Formula & Space group & System & Theory & Remark & Result & measured \\
\hline
orthorhombic K$_2$NiAs$_2$ & Cmcm & - & DFT (PBE) & doubtful: it includes the strain energy of another functional's geometry & energy of formation -0.38 eV/atom & - \\
orthorhombic Mg$_5$Al$_2$Zn & Amm2 & - & SevenNet-l3i5 (machine-learned potential) & - & volume 19.9 Å³/atom & - \\
monoclinic ZrMoSe$_2$Te$_2$ & Pm & neutral point defect Se$_\text{Te}$ (3-fold site), 24-atom supercell & rSCAN & - & density of states within about 0.4 eV of the Fermi level 0.464 states/eV per atom & - \\
(101)-oriented tetragonal BaSrCl$_4$ surface & P4/mmm & film 12.3 angstroms in thickness & PBEsol+D3 & - & surface energy 0.33 J/m2 & - \\
(010)-oriented orthorhombic Li$_2$AgCl$_3$ surface & Immm & film 10.5 angstroms in thickness & PW91 & - & calculated smallest direct gap 3.092 eV & - \\
hexagonal La2O3 & P-3m1 & Sr substituting for La, 1 in 12 & PET-OMat-S+D3(BJ) (machine-learned potential) & - & substitution energy 3.16 eV & - \\
(110)-oriented tetragonal ScTaFeCo surface & P4mm & film 8.7 angstroms in thickness & DFT (PBE) & - & surface energy 1.93 J/m2 & - \\
hexagonal Sn & P6$_3$/mmc & - & DFT (PBE) & - & lattice constant a 4.705 Å; lattice constant c 15.37 Å; density 5.351 g/cm³; mean distance to the nearest neighbour 2.876 Å; shortest distance between two atoms other than H 2.873 Å & Sn (β (white), I41/amd): density = 7.31 g/cm³ (293 K) \\
gamma′-Ni$_3$Al & - & - & DFT (r2SCAN) & - & density of states within about 0.2 eV of the Fermi level 0.578 states/eV per atom; mean Fermi velocity 3.185 10⁵ m/s; spin polarisation near the Fermi level -62.44 %; largest spin moment on one atom 0.328 μB & ordered moment = 0.075 μB (cubic Cu3Au type (L1_2), for Ni, magnetisation) \\
rhombohedral Sc$_3$InN$_4$ & R$\bar{3}$m & - & DFT (PBEsol) & - & calculated widest gap near the Fermi level 0.597 eV; calculated gap between filled and empty levels 0.597 eV & - \\
(11$\bar{2}$0)-oriented wurtzite BP surface & P6$_3$mc & film 4.8 angstroms in thickness & LAK & - & electron affinity 5.51 eV & - \\
Au2CuSn & P4mm & (110) surface, 5.0 Å film & DFT (PBEsol) & - & work function 4.80 eV & - \\